rhombohedral AsGa₂In₃P₄ (R3m); r2SCAN meta-GGA; atomic volume 24.1 Å^3/atom
tetragonal AlAu (P4/nmm); GAM (remark: doubtful: it relaxed to a cell whose proportions differ from the given one's by over 8%); atomic volume 16.7 Å^3/atom
monoclinic PbSe₆Sn₅ (C2/m); r2SCAN meta-GGA; atomic volume 27.6 Å^3/atom
rhombohedral barium titanate, uniaxial strain ε = -1.6% along [11̄00]; rigid-ion Morse (force field); atomic volume 12.7 Å^3/atom; vs lab value: unstrained BaTiO3 (R3m): volume 12.85 Å³/atom (diffraction)
orthorhombic O₂PbSr (Pmmn); DFT (PBEsol); atomic volume 20.9 Å^3/atom
rhombohedral BeHg₄S₃Te₂ (R3m); r2SCAN+rVV10; atomic volume 26.6 Å^3/atom
tetragonal H₄LuY (P4/mmm), 1:1 superlattice; r2SCAN+D3(BJ)-ATM; atomic volume 10.9 Å^3/atom
Sn2PbGeSe2Te2 (Pm), +1.6% biaxial strain in the (001) plane; DFT-LDA; atomic volume 27.9 Å^3/atom